DFT results

compound  space group  case  expt.  functional  remark  result
zinc(II) oxide  -  biaxial ε∥ = -2.4%, (0001) plane  unstrained ZnO (P63mc): volume 11.80 Å³/atom (diffraction)  r2SCAN+rVV10  -  mean atomic volume 11.5 Å3/atom
D022 VAl3  I4/mmm  -  -  RPBE  doubtful  DOS near EF (about ±0.2 eV) 0.197 states/eV per atom
magnesia  -  shear strain of +3.38% between the [001] and [110] directions  MgO (periclase, Fm-3m): longitudinal speed of sound 9.7 km/s (298 K, isotropic aggregate (VRH)); unstrained MgO (Fm-3m): transverse speed of sound 6.03 km/s, Debye temperature 946 K (calorimetric, low-temperature limit)  DFT-PBEsol  -  longitudinal sound speed in the polycrystalline material 9.519 km/s; polycrystalline shear wave velocity 5.905 km/s; Debye temperature from elastic constants 919.5 K
gamma titanium monoaluminide  -  1/1 superlattice  -  DFT-PBE  -  mean atomic volume 16.2 Å3/atom
Cu3Au-type InPt3  -  under biaxial strain of -1.5% in the (001) plane, other dimensions fixed  -  DFT-PBEsol  -  basal-plane resistivity due to electron-phonon scattering at 300 K 16.98 uOhm cm; phonon-limited electrical resistivity ρc at 300 K 18.06 uOhm cm; electron-phonon interaction constant lambda 0.364; mean free path of electrons at 300 K 6.480 nm
tetragonal AsB2Sb  No. 115  biaxial ε∥ = +2.4%, (001) plane  -  LAK  -  calculated band gap 0.99 eV
trigonal AlAsInP  No. 156  biaxial ε∥ = +1.2%, (0001) plane  -  DFT-PBEsol  -  strain energy 3.133 meV atom⁻¹; mean in-plane stress σ∥ (positive = tensile) 1.732 GPa
tetragonal Pd2Si2Zr  No. 139  -  -  DFT-r2SCAN  -  DOS near EF (about ±0.2 eV) 0.485 states/eV per atom
rhombohedral AlGaN2  No. 166  -  -  DFT-PBEsol  -  mean atomic volume 8.9 Å3/atom
tetragonal AlInP2  No. 115  biaxial ε∥ = +2.4%, (100) plane  Al0.5In0.5P (alloy, F-43m): smallest direct gap 2.69 eV (film, 5 K)  B3PW91  -  calculated band gap 2.51 eV
rock-salt PbSe  Fm-3m  -2.4% biaxial strain in the (001) plane  unstrained PbSe (Fm-3m): volume 28.71 Å³/atom (diffraction)  DFT (LDA)  -  mean atomic volume 25.8 Å3/atom
rhombohedral LaRbS2  No. 166  -  volume 30.54 Å³/atom (293 K, diffraction)  DFT-PBEsol  -  mean atomic volume 29.8 Å3/atom
cubic AsLiMg  No. 216  P = 10 GPa  -  HSE03  -  calculated minimum direct band gap 3.246 eV
antifluorite Na2S  Fm-3m  -  volume 23.39 Å³/atom (diffraction)  DFT-PBEsol  -  mean atomic volume 23.0 Å3/atom
tetragonal NaPZn  No. 129  -  -  DFT-PBEsol  -  mean atomic volume 18.3 Å3/atom
hexagonal platinum monogermanide  No. 194  -  PtGe (Pnma): band gap 0 eV (a metal, no gap)  DFT-PBEsol  -  calculated band gap 0.00 eV
delta′-NbN  P63/mmc  -  -  AM05  -  in-plane ρ0 × λ (⊥ c) 23.69 10⁻¹⁶ Ω m²; out-of-plane (c-axis) ρλ product 15.92 10⁻¹⁶ Ω m²
Zn2STe  P3m1  +3% biaxial strain in the (0001) plane  -  DFT-PBE  -  calculated minimum direct band gap 0.320 eV
cubic lanthanum dihydride  -  biaxial ε∥ = -1.5%, (001) plane  LaH2 (Fm-3m): plasma energy 3.88 eV (film, ellipsometry)  DFT-PBE  -  DOS near EF (about ±0.2 eV) 0.320 states/eV per atom; avg. Fermi velocity vF 5.061 10⁵ m/s; strain energy 1.882 meV atom⁻¹; mean in-plane stress σ∥ (positive = tensile) -1.311 GPa; intraband plasma frequency ωp (isotropic average) 3.950 eV; ab-plane unscreened plasma frequency 4.009 eV
cubic GeMo6Si  No. 200  -  -  DFT-r2SCAN  -  mean atomic volume 14.9 Å3/atom
trigonal CuGaNi  No. 156  -  -  DFT-r2SCAN  -  formation energy per atom -0.01 eV atom⁻¹
rhombohedral KO2Y  No. 166  -  -  DFT-PBEsol  -  incompressibility 88 GPa
cadmium(II) telluride  -  biaxial ε∥ = +1%, (001) plane  unstrained CdTe (F-43m): density 5.86 g/cm³ (300 K)  DFT-PBEsol  -  mass density 5.787 g/cm^3; mean nearest-neighbour (NN) spacing 2.818 Å; smallest first-neighbour distance of tellurium 2.818 Å; distance from tellurium to the furthest atom in its first coordination sphere 2.818 Å; strain perpendicular to the (001) plane -1.363 %
hcp yttrium  No. 194  biaxial ε∥ = -1.5%, (11-20) plane  unstrained Y (P63/mmc): resistivity 58.5 μΩ cm (293 K)  DFT-PBEsol  -  resistivity ρ at 300 K 49.1 uOhm cm